Simulation summary

RPBE gives the copper oxide Cu2O3 (Pn-3m) a calculated band-gap energy of 0.0 eV.
PBEsol+U gives O4SiZr (Cmmm) a calculated band-gap energy of 1.4 eV. In the lab, O4SiZr (I41/amd) shows a band gap of 7.1 eV (estimate from synchrotron-excited luminescence spectra).
GFN1-xTB (tight binding) predicts that C3Si2 (R3m) (under 1.5 GPa pressure) has a calculated band-gap energy of 0.0 eV.
PBE gives ordered Sn0.5Ge0.5Te (R-3m) (biaxial ε∥ = +2.4%, (0001) plane) a calculated band-gap energy of 0.0 eV.
LDA gives the Au-Ag-Sn compound Au2AgSn3 (R-3c) (in the unit cell of Au2CuSn3) a calculated band-gap energy of 0.0 eV.
WC gives zinc-blende GaP (F-43m) a calculated band-gap energy of 1.5 eV. Experimentally, GaP (F-43m) has a band gap of 2.26 eV (cubic, 300 K).
HSE06@PBE gives B3GaN3P (Pmm2) (under 2 GPa pressure) a calculated band-gap energy of 2.5 eV.
PBE0@PBE gives a two-dimensional crystal of ClPZn2 a calculated band-gap energy of 1.8 eV.